When hcp chromium monohydride is calculated with optB86b-vdW, the bulk modulus K is 258 GPa. When it is measured, the bulk modulus is 248 GPa (298 K, DAC XRD compression).
When B4C (Cm) is calculated with HSE, the bulk modulus K is 252 GPa. In the lab, B4C (rhombohedral boron carbide, R-3m) shows a bulk modulus of 243 GPa (single crystal, single-crystal synchrotron XRD in diamond anvil cell to 74 GPa).
We ran rVV10 on ReB4 (P63/mmc) and found that its bulk modulus K is 303 GPa.
We ran rVV10 on rhombohedral bismuth telluride (R-3m, No. 166) and found that its bulk modulus K is 31 GPa. In the lab, it shows a bulk modulus of 37.4 GPa (at room temperature).
When zircon-type terbium phosphate is calculated with r2SCAN, under hydrostatic pressure, the bulk modulus K is 148 GPa.
We ran DFT-LDA on monoclinic indium niobate (P2/c, No. 13) and found that its bulk modulus K is 186 GPa. When it is measured, the bulk modulus is 179 GPa (wolframite).
We ran B3LYP, Reuss's bound, as under hydrostatic pressure on gillespite (BaFeSi4O10) and found that its bulk modulus K is 79 GPa. Experimentally, it has a bulk modulus of 62 GPa (gillespite I (tetragonal), single crystal, isothermal, static compression).
We ran r2SCAN+D4 on zircon-type holmium phosphate and found that its bulk modulus K is 163 GPa. Experimentally, it has a bulk modulus of 152 GPa (zircon, single crystal, 300 K, high-pressure single-crystal XRD).
When BaMnF4 (Cmc21) is calculated with revPBE, the bulk modulus K is 47 GPa.
We ran r2SCANh, Reuss's bound, as under hydrostatic pressure on rhombohedral potassium magnesium carbonate (R-3m, No. 166) and found that its bulk modulus K is 56 GPa. When it is measured, the bulk modulus is 57 GPa (single crystal, synchrotron single-crystal XRD in a diamond-anvil cell).
We ran r2SCANh on MnP-type chromium arsenide and found that its bulk modulus K is 103 GPa.
When chalcopyrite cadmium germanium arsenide (I-42d, No. 122) is calculated with r2SCAN+D3, the bulk modulus K is 64 GPa. In the lab, CdGeAs2 (I-42d) shows a bulk modulus of 69.9 GPa (from the measured elastic constants of Hailing et al. 1982).
We ran r2SCAN, Reuss's bound at 300 K on spinel zinc thiochromite and found that its bulk modulus K is 93 GPa. Experimentally, ZnCr2S4 (Fd-3m) has a bulk modulus of 96 GPa (300 K, synchrotron powder XRD in a diamond anvil cell with helium).
We ran vdW-DF3-opt2 on layered perovskite distrontium ruthenate and found that its bulk modulus K is 144 GPa.
When HoMnO3 (P63cm) is calculated with revPBE+D3, the bulk modulus K is 158 GPa.
We ran rVV10 on B2 MgAg (Pm-3m) and found that its bulk modulus K is 66 GPa. Measurements on MgAg (Pm-3m) find a bulk modulus of 67.6 GPa (beta', single crystal, 150 K, from single-crystal elastic constants).